Calculated properties

SnSiO4 (space group #4), same cell size and shape as GeSiO4 by PBEsol => electron band mass 0.50 m₀
MoMnNi2 intermetallic (space group #123) by PBE (remark: not the ground state) => net magnetization 1.00 Bohr magnetons per atom
MoP (space group P-6m2) by AM05 => V/N 14.0 Å^3/atom; vs experimental value: volume = 14.35 Å³/atom (diffraction)
AuCu3-type LaBi3 by PET-OMat-S (machine-learned potential) => Voigt–Reuss–Hill shear modulus 22.28 GPa, Young's modulus (Voigt–Reuss–Hill average) 58.48 GPa, elastic constant C11 78.48 GPa, elastic constant C12 38.78 GPa, elastic constant C44 24.06 GPa, isotropic Poisson ratio (VRH) 0.313